Simulation summary

crystal, space group, functional, mean atomic volume [Å³ per atom], measured
Ir3Os3W, "P63/m, no. 176", r²SCAN, 14.3, -
In4GeS4, Pa-3, r²SCAN, 25.9, volume = 24.75 Å³/atom (diffraction)
Rh4ZnO8, "Imm2, no. 44", HSE06, 11.8, -
NiMgLa2O6, "C2/m, no. 12", r2SCAN+U, 11.4, -
GaNi4P, "Pmc21, no. 26", r²SCAN, 11.4, -
Mg17YCa, "R3m, no. 160", r²SCAN, 24.4, -
Na2Nb3O6, P63/mcm, r²SCAN, 12.0, -
TiKIO6, "P312, no. 149", r2SCAN+rVV10, 14.9, -
AlBiCa2O6, "P21/c, no. 14", r2SCAN+rVV10, 11.6, -
Sc3GaO6, R-3, r²SCAN, 11.4, -
BaMgSiO4, P63, r²SCAN, 15.0, -
HfRbAsS, "P4/nmm, no. 129", r²SCAN, 31.2, -